Experiment gives Nb3Si (Pm-3n) a band gap of 0 eV (a metal, no gap). optB86b-vdW predicts that A15 Nb3Si in Pm-3n, No. 223 has a theoretical band gap of 0.00 eV.
r²SCAN+D3(BJ) predicts that HgZn4STe4 in R3m has a theoretical band gap of 0.26 eV.
DFT-PBEsol predicts that cubic ZnRa2SeO6 in Fm-3m, No. 225 has a theoretical band gap of 0.00 eV.
Measurements on unstrained GaAs0.4P0.6 (alloy, F-43m) find a band gap of 2.1 eV (300 K). DFT (LDA) gives orthorhombic Ga5P3As2 in Imm2, No. 44 (in the In5P3As2 lattice) a theoretical band gap of 0.00 eV.
DFT-HSE06 gives CaAgP in P63/mmc a theoretical band gap of 0.85 eV.
DFT-HSE06 predicts that CuAu-ordered GaAlN2 in P-4m2 (at 5 GPa) has a theoretical band gap of 4.38 eV.
DFT-HSE06 predicts that monoclinic AlGaInN3 in Cm, No. 8 has a theoretical band gap of 2.47 eV.
Experiment gives unstrained SnSe2 (P-3m1) a band gap of 1.21 eV (300 K, piezoreflectance). QSGW gives 1T-SnSe2 (+1.5% [1-100] uniaxial strain) a theoretical band gap of 1.46 eV.
DFT-HSE06 gives orthorhombic GaCuSTe in I212121, No. 24 a theoretical band gap of 1.39 eV.
DFT-r2SCAN gives Y3ScIr4 in P4/mmm a theoretical band gap of 0.00 eV.
In the lab, unstrained AuZn (CsCl type, Pm-3m) shows a band gap of 0 eV (a metal, no gap). SG4 predicts that AuZn in P4/nmm (on the lattice of AuAl) has a theoretical band gap of 0.00 eV.
DFT-HSE06 predicts that tetragonal GeSi11 in P-4m2, No. 115 has a theoretical band gap of 1.13 eV.
DFT-HSE06 gives orthorhombic Ba2GeSe4 in Ama2, No. 40 ((001) in-plane biaxial strain of -0.8%) a theoretical band gap of 2.75 eV.
DFT-HSE06 predicts that tetragonal CdMgTe2 in I-42d, No. 122 has a theoretical band gap of 2.37 eV.
vdW-DF2 gives tetragonal Lu4N3 in I4/mmm, No. 139 a theoretical band gap of 0.00 eV.
TPSSh gives monoclinic TiCrNaS4 in Cm, No. 8 (pressure: 2.5 GPa) a theoretical band gap of 0.90 eV.